Within GGA-PBEsol, InN$_5$Sc$_4$ [I4/mmm] (+3% uniaxial strain along [110]) is found to have a V/N of 11.7 Å³ per atom. Within PBE+D3(BJ), 1T-HfSe2 [P-3m1] (at 2 GPa) is found to have a unit-cell parameter a of 3.676 Å, a lattice constant c of 5.899 Å, a crystallographic density D$_x$ of 8.091 g/cm3, an average nearest-neighbor distance of 2.655 Å, a shortest Se–neighbor distance in the first coordination shell of 2.655 Å and a longest Se–X distance (X = first-shell neighbor) of 2.655 Å. In the lab, HfSe2 (P-3m1) at ambient pressure shows a density of 7.46 g/cm³. In the lab, HfSe2 (octahedral coordination, P-3m1) at ambient pressure shows a = 3.748, c = 6.159 Å. CuNi [I4$_1$/amd] (+2.25% biaxial strain in the (001) plane, other dimensions held) was studied in WC, where its density of states at the Fermi level equals 1.075 states/eV per atom and its mean magnitude of the group velocity on the Fermi surface equals 1.886 10⁵ m/s. Al$_2$GaIn$_3$Sb$_6$ [Cm] (+1.6% biaxial strain in the (100) plane, other dimensions held) was studied in GGA-PBEsol, where its energy difference ΔE with respect to the unstrained lattice equals 5.301 meV atom⁻¹ and its ⟨σ$_∥$⟩ (tension positive) equals 1.621 GPa. O$_8$VZr$_3$ [Pm$\bar{3}$m] was studied in r²SCAN, where its DOS within ~0.4 eV of E$_F$ equals 0.220 states/eV per atom, its spin polarization around the Fermi energy equals 97.11 % and its largest atomic spin magnetic moment equals 0.990 μ_B. Within GGA-PBE, HfO$_6$V$_2$ [P$\bar{3}$m1] is found to have a formation energy from the elements of -2.42 eV/atom. Within HSE, aluminum tantalate [I$\bar{4}$m2] (on the lattice of ScTaO4) is found to have a calculated band gap of 3.86 eV. Within PW91, a sheet of Mo2ReS3Se3 (+2% biaxial strain in its plane) (remark: doubtful) is found to have a vacuum work function of 4.16 eV. CsI$_6$RbTe [F$\bar{4}$3m] (+4.5% uniaxial strain along [001]) was studied in GGA-PBEsol (remark: doubtful), where its directionally averaged hole effective mass (harmonic mean) equals 0.695 mₑ. AlLa$_2$PtSn$_2$ [Imm2] (+0.8% biaxial strain in the (001) plane) was studied in GGA-PBE, where its unit-cell parameter a equals 4.482 Å, its unit-cell parameter b equals 4.483 Å, its lattice constant c equals 16.23 Å, its crystallographic density D$_x$ equals 7.511 g/cm3, its average nearest-neighbor distance equals 2.890 Å and its shortest Sn–neighbor distance in the first coordination shell equals 2.629 Å. GaNi$_6$Sn [P$\bar{6}$m2] (+2.4% biaxial strain in the (0001) plane) was studied in SevenNet-l3i5 (machine-learned potential), where its energy difference ΔE with respect to the unstrained lattice equals 10.83 meV atom⁻¹ and its ⟨σ$_∥$⟩ (tension positive) equals 5.547 GPa. niobium nitride [I4$_1$md] was studied in GGA-PBEsol, where its modulus of rigidity (Hill average) equals 250.0 GPa, its Young's modulus (Voigt–Reuss–Hill average) equals 602.1 GPa, its single-crystal elastic constant C11 equals 733.2 GPa, its single-crystal elastic constant C12 equals 158.4 GPa and its single-crystal elastic constant C13 equals 154.6 GPa. As measured, NbN (hexagonal epsilon, P63/mmc) has a shear modulus of 201 GPa (ceramic, 300 K, ultrasonic measurements). As measured, NbN (hexagonal) has a Young's modulus of 480 GPa. Within GGA-PBE, N$_3$NbTaV [P3m1] is found to have a DOS within ~0.4 eV of E$_F$ of 0.149 states/eV per atom. AlBNP [Cm] (+1% uniaxial strain along [001]) was studied in r²SCAN, where its longest B–X distance (X = first-shell neighbor) equals 1.982 Å and its average strain perpendicular to the loading direction equals -0.277 %. Within DFT-LDA, a 2D sheet of niobium disulfide is found to have a DOS within ~0.2 eV of E$_F$ of 0.592 states/eV per atom. Within GGA-PBE, MoReSe$_4$ [P$\bar{6}$m2] is found to have a magnetic moment of 0.04 μB per atom. Within GGA-PBEsol, a 2D sheet of HfNbSSeTe$_2$ (+2.4% uniaxial strain in its plane, at right angles to a shortest lattice vector) is found to have a lateral strain ε$_{lat}$ (in-plane) of -0.707 %. Mg$_2$O$_4$SnZn [I4mm] (at 4 GPa) was studied in GGA-PBEsol (remark: doubtful), where its directionally averaged hole effective mass (harmonic mean) equals 1.438 mₑ. AuPF4 [Cmmm] was studied in rev-vdW-DF2 (remark: doubtful: it relaxed to a cell whose proportions differ from the given one's by over 8%), where its V/N equals 16.1 Å³ per atom. O$_2$PtS$_2$Sr$_2$ [Imm2] was studied in vdW-DF-C09 (remark: doubtful), where its DOS within ~0.2 eV of E$_F$ equals 0.130 states/eV per atom. O$_4$RuV [Cmmm] was studied in AM05, where its DOS within ~0.2 eV of E$_F$ equals 0.586 states/eV per atom. Within GFN1-xTB (tight binding), Pt [Fm-3m] (-1% biaxial strain in the (001) plane) is found to have an energy difference ΔE with respect to the unstrained lattice of 0.069 meV atom⁻¹ and a ⟨σ$_∥$⟩ (tension positive) of -0.241 GPa. Within DFT-LDA, a 2D sheet of cadmium chloride is found to have a calculated minimum direct band gap of 3.956 eV. Within GGA-PBEsol, CNNbW [P3m1] (+2.25% biaxial strain in the (0001) plane) is found to have a V/N of 11.0 Å³ per atom. Within GGA-PBE, Eu$_3$FeO [Pm$\bar{3}$m] (-2% biaxial strain in the (110) plane) is found to have a magnetic moment of 4.74 μB per atom. Within GGA-PBEsol, NbO$_4$Ti [P4/mmm] (+0.8% uniaxial strain along [001]) is found to have an average strain perpendicular to the loading direction of -0.144 %. Within PBE+U, Cr$_3$MgO$_7$ [R$\bar{3}$] is found to have a largest atomic spin magnetic moment of 2.220 μ_B. zinc-blende InP [F-43m] (+1.2% biaxial strain in the (001) plane) was studied in SevenNet-l3i5+D3(BJ) (machine-learned potential), where its V/N equals 25.9 Å³ per atom. Measurements on unstrained InP (F-43m) find a volume of 25.27 Å³/atom (diffraction). MoS$_6$W [Amm2] (+1.5% biaxial strain in the (001) plane) was studied in rVV10, where its V/N equals 22.8 Å³ per atom. Within SevenNet-l3i5 (machine-learned potential), CdO$_8$V$_4$Zn [F$\bar{4}$3m] is found to have a V/N of 11.9 Å³ per atom. Within GGA-PBEsol, CrSiZn [C2] is found to have a mean first-shell distance at the Zn site of 2.638 Å. Within GGA-PBEsol, AlGaMgSe$_4$ [I$\bar{4}$] is found to have a low-frequency dielectric constant of 9.0.